Computed values

When 15R-ZnS is calculated with HSE06, the calculated direct gap E_g,dir is 3.448 eV. In the lab, ZnS (zincblende, F-43m) shows a band gap of 3.68 eV (300 K).
When B8 BeS is calculated with HSE03 (remark: doubtful: it includes the strain energy of another functional's geometry), the energy relative to wurtzite is 543.9 meV per atom.
When chalcopyrite AgAlS2 (+2.4% biaxial strain in the (001) plane) is calculated with r2SCAN, the lowest zone-center optical phonon frequency (negative if imaginary) is 36.77 cm-1, the mean κ_lat (T = 300 K) is 1.086 W/mK, the κ_L (⊥ c, 300 K) is 1.135 W/mK, the lattice thermal conductivity in the c direction at 300 K is 0.987 W/mK and the orientation-averaged phonon thermal conductivity at 300 K for isotopically pure material is 1.090 W/mK.
When BaAuO2 [C2/m] is calculated with HSE06, the calculated bandgap is 0.00 eV.
We ran HSE06 on BaCo2F6 [P-31m] (+1.6% uniaxial strain along [11-20]) and found that its lowest zone-center optical phonon frequency (negative if imaginary) is 82.33 cm-1.
We ran PBEsol on monoclinic Mg4ZnCdAs4 [Cm] and found that its heat of formation is -0.39 eV per atom.
We ran PBEsol on tetragonal BaLa2ZnSe5 [I4/mcm] and found that its lowest zone-center optical phonon frequency (negative if imaginary) is 55.17 cm-1.
When LuCoPO [P4/nmm] (+1.5% biaxial strain in the (001) plane, other dimensions held) is calculated with HSE06, the calculated bandgap is 0.00 eV.
We ran PET-OMat-S (machine-learned potential) on monoclinic SnSi3Ge4 [Pm] (remark: without LO-TO splitting) and found that its highest phonon wavenumber at q = 0 (without LO–TO splitting) is 440 cm-1.
When cubic Fe4AlGe3 [Im-3m] is calculated with MACE-MPA-0 (machine-learned potential), the transverse elastic wave velocity in the polycrystal is 3.254 km s⁻¹ and the θ_D from elastic constants is 477.8 K.
We ran LDA on orthorhombic CaO3 [Aea2] and found that its heat of formation is -1.79 eV per atom.
When tetragonal Rb2NaLiSe2 [P-4m2] is calculated with DD-r2SCANH, the calculated direct gap E_g,dir is 4.284 eV.
We ran HSE06+BSE on tetragonal CsAuH3 [I4/mmm] and found that its binding energy of the lowest zero-momentum exciton is 0.606 eV, its optical gap (lowest bright exciton) is 3.108 eV and its n(589 nm) with excitonic effects is 2.471.
When VWRhAu [Pmmm] is calculated with MACE-MPA-0 (machine-learned potential), the heat of formation is 0.02 eV per atom.
When orthorhombic InTe [Immm] is calculated with LDA, the atomic volume is 28.0 Å³/atom. In experiments on InTe (Fm-3m), the volume is 29.22 Å³/atom (diffraction).
We ran HISS on ScNi4In [F-43m] and found that its calculated bandgap is 0.00 eV.
We ran LDA on tetragonal Sc3CoNiZn [I4/mmm] (remark: doubtful: it includes the strain energy of another functional's geometry) and found that its heat of formation is -0.44 eV per atom.
When hexagonal SrCo3Al2 [P6/mmm] is calculated with r2SCAN, the a is 5.499 Å, the unit-cell edge length c is 3.761 Å, the ρ is 5.369 g/cm3, the average distance from each atom to its closest neighbor is 2.580 Å and the avg. distance from Al to its 6 NNs is 2.461 Å.
We ran MACE-MPA-0 (machine-learned potential) on monoclinic Cd2Si2PSbAs2 [C2] and found that its B_0 is 59 GPa.
We ran r2SCAN on cubic LiLuNiSn [F-43m] and found that its lowest zone-center optical phonon frequency (negative if imaginary) is 148.0 cm-1.
We ran PBEsol on trigonal Al2AsSb [P3m1] (at 0.5 GPa) and found that its atomic volume is 25.7 Å³/atom.
We ran GAM on monoclinic Rb2Zn2OS2 [C2/m] and found that its heat of formation is -0.97 eV per atom.
We ran PBEsol on trigonal BaMg2AsBi [P3m1] and found that its atomic volume is 29.8 Å³/atom.
When trigonal silver fulminate (AgNCO) (at 12 GPa) is calculated with PBE0, the atomic volume is 12.8 Å³/atom. In the lab, AgNCO (R-3) at ambient pressure shows a volume of 16.27 Å³/atom (diffraction).